{"formula": "GeSi2N4(010) surface", "sg": "P21/m, #11", "case": "film thickness 4.4 Å", "xc": "PBE0@PBE", "calculated band gap [eV]": 2.67}
{"formula": "TiSi2O6", "sg": "C222", "case": "Bi substituting for Ti, 1 in 4", "xc": "PBE", "total spin magnetic moment of the cell [μB]": 1, "largest single-site spin moment (m_max) [μB]": 0.154}
{"formula": "B19 MoPt", "case": "Au at the Pt position (AuPt), with 6.25% gold", "xc": "PBEsol", "remark": "doubtful: the average over energy may be far from the value at the Fermi level itself, and can even change the other way", "average DOS within approximately ±0.4 eV of the Fermi level [states/eV per atom]": 0.692}
{"formula": "HfTiO4 (hafnium titanate)", "sg": "I-4m2, #119", "case": "(100)-oriented surface, film thickness 3.9 Å", "xc": "r2SCAN", "valence band maximum below the vacuum level [eV]": 7.54}
{"formula": "Pb", "sg": "Fm-3m", "measured": "volume 30.32 Å³/atom (diffraction)", "xc": "r2SCAN", "mean atomic volume [Å³ per atom]": 31.1}
{"formula": "PtRuPd2Ni2Si3", "sg": "Amm2, #38", "xc": "PBE", "remark": "doubtful: it includes the strain energy of another functional's geometry", "enthalpy of mixing ΔH_mix from the Amm2 end members PtPd3Ni2Si3 and PtRu3Ni2Si3 [meV atom⁻¹]": 16.08}
{"formula": "Mn2STe(11-20) surface", "sg": "R3m, #160", "case": "film thickness 4.2 Å", "xc": "PBEsol", "remark": "doubtful: it includes the strain energy of another functional's geometry", "surface formation energy [J/m2]": 0.42}
{"formula": "Al5AsSb4(11-20) surface", "sg": "R3m, #160", "case": "film thickness 4.3 Å", "xc": "PET-OMat-S (machine-learned potential)", "surface formation energy [J/m2]": 0.45}
{"formula": "InAlTe3", "sg": "Cm, #8", "case": "two-dimensional (2D) nanosheet, N = 2 layers", "xc": "PBE+D3(BJ)", "calculated band gap [eV]": 0.00}
{"formula": "alpha-tin monosulfide(010) surface", "sg": "Pnma, #62", "case": "film thickness 6.0 Å", "measured": "SnS (Pnma): electron affinity 3.65 eV (single crystal, 300 K, XPS and IPES)", "xc": "optB86b-vdW", "EA [eV]": 4.43}
{"formula": "Ge2Si3(001) surface", "sg": "C2/m, #12", "case": "H-passivated thin film, t = 5.3 Å", "xc": "AM05", "EA [eV]": 2.86}
{"formula": "WC-type niobium nitride(11-20) surface", "case": "film thickness 5.9 Å", "xc": "PBE+SOC", "average DOS within approximately ±0.2 eV of the Fermi level [states/eV per atom]": 0.619}
{"formula": "Cd3HgS4", "sg": "P3m1", "case": "neutral Cd vacancy (site 2 of 3), 32-atom cell", "xc": "PBEsol", "remark": "doubtful: the moment doesn't fit the electron count, so bands are partly filled on this k-mesh", "total spin magnetic moment of the cell [μB]": 0.653, "largest single-site spin moment (m_max) [μB]": 0.092}
{"formula": "AlGa3SbAs3", "sg": "R3m, #160", "xc": "GFN1-xTB (tight binding)", "longitudinal sound speed in the polycrystalline material [km/s]": 4.282, "vt (polycrystal) [km/s]": 2.200, "ΘD (elastic) [K]": 252.2}
{"formula": "NaCrSSe(11-20) surface", "sg": "R3m, #160", "case": "film thickness 3.7 Å", "xc": "PBE", "mean nearest-neighbour distance [angstrom]": 2.466, "slab thickness d between the centres of the outermost atoms [angstrom]": 2.360, "smallest interatomic separation [angstrom]": 2.275}
{"formula": "PdPb2Sn2(100) surface", "sg": "P2/c, #13", "case": "film thickness 6.0 Å", "xc": "PBE", "mean nearest-neighbour distance [angstrom]": 2.842, "slab thickness d between the centres of the outermost atoms [angstrom]": 2.977, "smallest interatomic separation [angstrom]": 2.796}
{"formula": "InAl2N3", "sg": "P3m1", "case": "(11-20) surface, 6.5 Å film", "xc": "PET-MAD-S 1.6 (machine-learned potential)", "surface formation energy [J/m2]": 1.76}
{"formula": "MnPtTe2(10-10) surface", "sg": "P-3m1, #164", "case": "film thickness 14.8 Å", "xc": "PBE", "magnetization M [μB per atom]": 1.02}
{"formula": "NaYF4 (sodium yttrium fluoride)", "sg": "R-3m, #166", "xc": "PBE", "length of lattice vector a [angstrom]": 3.949, "lattice constant c [angstrom]": 19.16}
{"formula": "Ge8S2Te5Se", "case": "two-dimensional (2D) nanosheet", "xc": "PET-MAD-S 1.6 (machine-learned potential)", "remark": "doubtful: it relaxed to a cell whose proportions differ from the given one's by over 8%", "ΔHf [eV per atom]": -0.03}
{"formula": "Fe4Co6MnNi5", "sg": "Fmmm, #69", "xc": "PET-OMat-S (machine-learned potential)", "polycrystalline shear modulus in the Voigt-Reuss-Hill approximation [GPa]": 74.84, "Young's modulus E in the Hill approximation [GPa]": 192.4, "maximum phonon frequency at Γ (simulation cell) [1/cm]": 291.9, "VRH Poisson's ratio": 0.286, "longitudinal sound speed in the polycrystalline material [km/s]": 5.370, "vt (polycrystal) [km/s]": 2.941}
{"formula": "Ge4Te3Se", "case": "two-dimensional (2D) nanosheet", "xc": "r2SCAN", "valence band maximum below the vacuum level [eV]": 4.39}
{"formula": "wurtzite InP", "sg": "P63mc", "case": "(10-10) surface, 3.6 Å film", "measured": "InP (F-43m): ionisation energy 5.7 eV (sum of gap and electron affinity)", "xc": "PBE", "valence band maximum below the vacuum level [eV]": 5.32}
{"formula": "IrPt7", "sg": "Cmmm, #65", "xc": "PBEsol", "average DOS within approximately ±0.4 eV of the Fermi level [states/eV per atom]": 1.460}